Computed values

Task: estimate the PET-OMat-S+D3(BJ) (machine-learned potential) result for wurtzite aluminum nitride.
Answer: mean atomic volume 10.4 Å³ per atom
In experiments on it, the volume is 10.43 Å³/atom (diffraction).

Task: estimate the PET-OMat-S (machine-learned potential) result for CoWN2 in P63mc (remark: not the ground state).
Answer: mean atomic volume 10.4 Å³ per atom

Task: estimate the PBEsol result for lithium auride (LiAu) in #129 (2 + 2 superlattice).
Answer: mean atomic volume 15.5 Å³ per atom

Q: What does PBEsol give for cubic barium chloride in #225?
A: The mean atomic volume is 31.4 Å³ per atom.
Experiment gives it a volume of 32.95 Å³/atom (diffraction).

Task: estimate the r²SCAN+D3(BJ) result for SrS3 in Aea2.
Answer: mean atomic volume 24.5 Å³ per atom

Q: What does optPBE-vdW give for CdZnAl4O8 (cadmium zinc aluminum oxide) in #160?
A: The mean atomic volume is 10.5 Å³ per atom.

Task: estimate the LDA result for Al5 Bi1 P3 Sb1 in #160.
Answer: mean atomic volume 23.5 Å³ per atom

Task: estimate the OFR2 result for AuIn intermetallic in #129.
Answer: mean atomic volume 21.3 Å³ per atom

Task: estimate the PET-MAD-S 1.6 (machine-learned potential) result for In2Ga4AlAsSb6 in Cm.
Answer: mean atomic volume 29.6 Å³ per atom

Q: What does optPBE-vdW give for Ti5In3 intermetallic in #65?
A: The mean atomic volume is 18.9 Å³ per atom.

Q: What does r2SCAN give for Sc2HfCu intermetallic in #123 (+0.5% uniaxial strain along [001])?
A: The mean atomic volume is 20.1 Å³ per atom.

Q: What does PBEsol give for Li4Ag3AuS4 in C2/m?
A: The mean atomic volume is 18.5 Å³ per atom.

Q: What does r2SCAN give for ZnSe in I4/m?
A: The mean atomic volume is 27.0 Å³ per atom.
Measurements on ZnSe (F-43m) find a volume of 22.76 Å³/atom (diffraction).

Task: estimate the r2SCAN result for AgNi2AlO4 (silver nickel aluminum oxide) in #121 (+1.2% biaxial strain in the (110) plane).
Answer: mean atomic volume 11.6 Å³ per atom

Q: What does PBEsol give for hexagonal molybdenum phosphide (+0.5% biaxial strain in the (0001) plane)?
A: The mean atomic volume is 14.2 Å³ per atom.
Experiment gives unstrained MoP (P-6m2) a volume of 14.35 Å³/atom (diffraction).

Q: What does LDA give for Mg2LuAs2 (magnesium lutetium arsenide) in #164?
A: The mean atomic volume is 20.5 Å³ per atom.